r2SCAN+rVV10 predicts that As3Ba2BrP4 in P21/m has an atomic volume of 27.2 A^3/atom.
r2SCAN+rVV10 gives GeNSr3 in Pnma an atomic volume of 26.7 A^3/atom.
r2SCAN meta-GGA gives B2CoSc in Pnma an atomic volume of 10.0 A^3/atom.
r2SCAN+rVV10 predicts that PoPt in P63/mmc has an atomic volume of 23.4 A^3/atom.
r2SCAN meta-GGA gives K2Ti2O5 in C2/m an atomic volume of 15.6 A^3/atom.
r2SCAN+rVV10 predicts that rock-salt CaS has an atomic volume of 22.8 A^3/atom. Experiment gives it a volume of 23.03 Å³/atom (diffraction).
r2SCAN+rVV10 predicts that Bi4InLa2 in P-4m2 has an atomic volume of 32.7 A^3/atom.
r2SCAN meta-GGA gives C2CdO6Zn in P-1 an atomic volume of 10.4 A^3/atom.